{"compound": "ordered GeS0.5Se0.25Te0.25", "space_group": "I-4m2", "method": "r²SCAN", "volume per atom [A^3/atom]": 22}
{"compound": "InAlSe3", "space_group": "R3c", "method": "MACE-MPA-0 (machine-learned potential)", "volume per atom [A^3/atom]": 23}
{"compound": "Li2CdPb", "space_group": "Fm-3m", "method": "GGA-PBE", "volume per atom [A^3/atom]": 21, "observed": "volume = 18.71 Å³/atom (diffraction)"}
{"compound": "WZ aluminum arsenide", "method": "r²SCAN", "volume per atom [A^3/atom]": 23, "observed": "AlAs (F-43m): volume = 22.67 Å³/atom (diffraction)"}